First-principles data

Q: What does DFT (PBEsol) give for IrMnRhTa [Pmmm]?
A: The D_calc is 15.74 g/cm³, the average nearest-neighbor distance is 2.691 Å, the average distance d_avg from Ir to the 12 nearest atoms is 2.706 Å and the average distance d_avg from Rh to the 12 nearest atoms is 2.706 Å.

Q: What does rev-vdW-DF2 give for Pd5V [Cmmm] (remark: doubtful: it includes the strain energy of another functional's geometry)?
A: The heat of formation is -0.21 eV atom⁻¹.

Task: estimate the r2SCAN meta-GGA result for AlCaCuY [F-43m] (remark: without LO-TO splitting).
Answer: highest optical phonon frequency at Γ 247 cm^-1

Q: What does rVV10 give for 2H beta-gallium(II) selenide (+1.5% strain applied along the [1-100] axis) (remark: without LO-TO splitting)?
A: The highest optical phonon frequency at Γ is 286 cm^-1.
Experiment gives unstrained GaSe (hexagonal layered (beta), P63/mmc) a highest zone-centre phonon of 306.4 cm⁻¹ (single crystal, Raman scattering).

Q: What does GFN1-xTB (tight binding) give for Be3MgSeTe3 [R3m] (-1.6% strain applied along the [0001] axis) (remark: without LO-TO splitting)?
A: The highest optical phonon frequency at Γ is 662 cm^-1.

Q: What does r2SCAN meta-GGA give for AgLaPbSeTe2 [Cmcm]?
A: The unit-cell parameter a is 4.457 Å, the length of lattice vector b is 14.66 Å, the c lattice constant is 11.18 Å, the D_calc is 7.169 g/cm³ and the average nearest-neighbor distance is 2.887 Å.

Q: What does DFT (PBEsol) give for CdCu2GeS3Se [Cm] (remark: doubtful: the gap is so narrow that the bands may be inverted)?
A: The CBM effective mass is 0.06 m_e.

Task: estimate the HSE06 hybrid DFT result for CaRuSc2 [P4/mmm].
Answer: heat of formation -0.39 eV atom⁻¹

Q: What does r2SCAN+rVV10 give for niobium oxide arsenate (NbAsO5) [P4/n]?
A: The heat of formation is -2.16 eV atom⁻¹.

Q: What does r2SCAN meta-GGA give for CaSr3Zn2 [P4mm]?
A: The phonon-limited basal-plane resistivity at 300 K is 27.61 μΩ·cm, the 300 K lattice-scattering resistivity along c is 25.54 μΩ·cm, the total EPC strength λ is 0.284 and the mean free path le of conduction electrons at 300 K is 8.259 nm.

Task: estimate the PET-OMAD-S (machine-learned potential) result for AlAs5GaIn3 [R3m] (remark: without LO-TO splitting).
Answer: highest optical phonon frequency at Γ 349 cm^-1

Task: estimate the PET-MAD-S 1.6 (machine-learned potential) result for O2TeZn3 [Cmc21].
Answer: vt (polycrystal) 2.232 km s⁻¹ and elastic Debye temperature θD 298.3 K

Q: What does r2SCAN+D3(BJ)-ATM give for CaSbN [P21/m]?
A: The average volume per atom is 20.4 Å^3/atom.

Q: What does HSE06 hybrid DFT give for molybdenum mononitride (MoN) [R3m] (cell parameters taken from TiN)?
A: The calculated E_gap is 0.00 eV.
When unstrained MoN (P63mc) is measured, the band gap is 0 eV (a metal, no gap).

Q: What does GAM give for V4WZr [F-43m]?
A: The average volume per atom is 15.4 Å^3/atom.

Task: estimate the r2SCAN+D3(BJ) result for Rb2In2SiGe3O12 [P1].
Answer: CBM effective mass 0.35 m_e